| compound | symmetry | system | experiment | method | result |
|---|---|---|---|---|---|
| ordered ZnSe₀.₅S₀.₅ | P3m1 | - | - | DFT (r2SCAN) | lattice constant a 3.903 Å; lattice constant c 12.82 Å |
| bismuth(III) bromide (BiBr₃) | P-31m | Te_{Br} defect, dopant: Te, 5.56% | - | PBE0@PBE | calculated gap between filled and empty levels 2.406 eV; net spin moment of the cell 1 μB; largest spin moment on one atom 0.344 μB |
| Cs2SnF6 | P-3m1 | (11-20) surface, 9.4 Å film | - | HSE06@PBE | calculated band gap 7.55 eV |
| HfZrTiSe₆ | P3m1 | Sb_{Zr} defect, on 1 of 4 sublattice sites | - | PBE+D3(BJ) | density of states within about 0.4 eV of the Fermi level 0.275 states/eV per atom |
| VNbO₄ | I4₁md | - | - | DFT (r2SCAN) | density of states within about 0.4 eV of the Fermi level 0.177 states/eV per atom; spin polarisation near the Fermi level 99.16 %; largest spin moment on one atom 1.467 μB |
| rhombohedral LaAlO3 | R-3c | (11-20) surface, 5.4 Å film | bulk LaAlO3 (rhombohedral perovskite, R-3c): band gap = 5.5 eV (single crystal, 300 K, VUV optical absorption) | r2SCAN+D4 | calculated smallest direct gap 4.251 eV |
| CoCu₂ | C2/m | - | - | DFT (r2SCAN) | density of states within about 0.2 eV of the Fermi level 0.560 states/eV per atom; spin polarisation near the Fermi level -49.63 %; largest spin moment on one atom 1.863 μB |
| SnGe2N4 | Pm | - | - | DFT (r2SCAN) | calculated band gap 1.53 eV |